Calculated properties

DFT-r2SCAN predicts that ThFe<sub>4</sub>Al<sub>8</sub> (I4/mmm) has a max. atomic moment of 2.13 μB, a μ_0M_s of 0.00 T, an abs((N_↑ − N_↓)/(N_↑ + N_↓)) at E<sub>F</sub> of 0.0 % and an energetic preference for ferromagnetism over the lowest-lying alternative ordering of -20 meV per magnetic atom. Experimentally, it has an ordered moment of 1 μB (powder, for Fe, 1.5 K, neutron diffraction).

DFT-PBE predicts that YNiGe (Pnma) has a magnetic moment of 0.00 μB/atom.